With r2SCAN meta-GGA, we obtain for Zr2FeP2 in C2/m, No. 12 a theoretical density of 6.17 g/cc, an atomisation energy per atom of 5.73 eV per atom and a total DOS at the Fermi energy of 0.202 per eV per atom. With HSE06+D3, we obtain for Nb3SBr7 in P3m1, No. 156 a formation enthalpy of -1.1 eV per atom. Calculations on NdOs2P2 in I4/mmm with r2SCAN meta-GGA yield a formation enthalpy of -0.8 eV per atom. Calculations on Cs2SF6 in Pc, No. 7 with HSE06 hybrid DFT yield a computed direct gap Eg^dir of 6.61 eV. Calculations on K2Fe6O11 in P1, No. 1 with r²SCAN+U yield a V/N of 14 Å³ per atom. Calculations on NaLi7 in Fm-3m, No. 225 with r2SCAN meta-GGA yield a V/N of 23 Å³ per atom. With r2SCAN meta-GGA, we obtain for CsZn4P3 in R-3m a r2SCAN-calculated ε_inf of 9.28. Calculations on Ce4B7C9 in Pmm2 with r2SCAN meta-GGA yield a V/N of 11 Å³ per atom. Calculations on potassium hexafluoroarsenate(V) (KAsF6) in R-3, No. 148 with r2SCAN meta-GGA yield a formation enthalpy of -2.6 eV per atom. Calculations on ZnMn2O3 in I-4m2 with r2SCAN meta-GGA yield a formation enthalpy of -1.8 eV per atom. Calculations on Np2BrCl7 in P1 with r²SCAN+rVV10 yield a V/N of 25 Å³ per atom. Calculations on BaCd2(PO4)2 in R-3 with r2SCAN meta-GGA yield a theoretical density of 5.36 g/cc, a formation energy with respect to competing phases of 8 meV atom⁻¹ and an atomisation energy per atom of 4.99 eV per atom. With DFT (PBE), we obtain for BaIr2As2 in I4/mmm, No. 139 a computed energy gap of 0.0 eV. With r2SCAN meta-GGA, we obtain for Gd3SnB in Pm-3m, No. 221 a formation enthalpy of -0.5 eV per atom. Calculations on Fe2GeN3 in Imm2, No. 44 with r2SCAN meta-GGA yield a largest atomic magnetic moment of 3.14 μ_B, a Js of 0.00 T and a magnitude of the spin polarisation P at the Fermi energy of 0.0 %. With DFT (PBE), we obtain for divanadium nitride (V2N) in Pnnm, No. 58 a theoretical density of 6.13 g/cc, a formation energy with respect to competing phases of 11 meV atom⁻¹, an atomisation energy per atom of 6.31 eV per atom and a total DOS at the Fermi energy of 0.64 per eV per atom. Experimentally, V2N (hexagonal, P-31m) has a density of 5.99 g/cm³ (theoretical density). With r²SCAN+rVV10, we obtain for Hg3Au2S4 in C222, No. 21 a magnetization M of 0.0 μB per atom. With r²SCAN, of the electrons alone, we obtain for RbNa2As in Fm-3m a n of 2.583 and a n_max − n_min of 0.000. Calculations on Ni2PtP6 in P21/c, No. 14 with r2SCAN meta-GGA yield a V/N of 14 Å³ per atom. With DFT (PBE), we obtain for AgBrCl4 in C2/c a magnetization M of 0.0 μB per atom. With rev-vdW-DF2, we obtain for NaTi2Cl6 in P-31m, No. 162 a theoretical density of 2.73 g/cc, a formation energy with respect to competing phases of 59 meV atom⁻¹ and a total DOS at the Fermi energy of 0.64 per eV per atom. Calculations on WNiSi in Pnma, No. 62 with r2SCAN meta-GGA yield a theoretical density of 11.95 g/cc, an atomisation energy per atom of 6.12 eV per atom and a total DOS at the Fermi energy of 0.31 per eV per atom. Calculations on LaMnGeO in P4/nmm, No. 129 with r2SCAN meta-GGA (remark: the magnetic order is undecided) yield a largest atomic magnetic moment of 3.55 μ_B, a Js of 0.51 T, a magnitude of the spin polarisation P at the Fermi energy of 44 % and a min(E_non-FM) − EFM of 0.0 meV per magnetic atom. Calculations on La2Rh3PtSi4 in Ibam, No. 72 with r2SCAN meta-GGA yield a V/N of 18 Å³ per atom. With r2SCAN meta-GGA, we obtain for CaLu4ON4 in I4/mmm, No. 139 a formation enthalpy of -2.3 eV per atom. With r2SCAN meta-GGA, we obtain for ScNiB in Pnma a magnetization M of 0.0 μB per atom. With r²SCAN+rVV10, we obtain for BaCuF4 in Cmc21 a V/N of 14 Å³ per atom. Experiment gives BaCuF4 (Cmc21) a volume of 14.46 Å³/atom (diffraction). With r²SCAN+U, we obtain for Sr3CoPdO5 in C2/c a V/N of 14 Å³ per atom. With r²SCAN+D4, we obtain for rhombohedral BiI3 in R-3 a theoretical density of 5.54 g/cc. In experiments on it, the density is 5.778 g/cm³ (hexagonal, 288 K). With r²SCAN+rVV10, we obtain for Ga2SeS2 in Imm2, No. 44 a magnetization M of 0.0 μB per atom. Calculations on W4Be2C5 in R-3m, No. 166 with r2SCAN meta-GGA yield a magnetization M of 0.0 μB per atom. Calculations on Li2Ba2BeSi5O14 in Cc, No. 9 with r2SCAN meta-GGA yield a magnetization M of 0.0 μB per atom.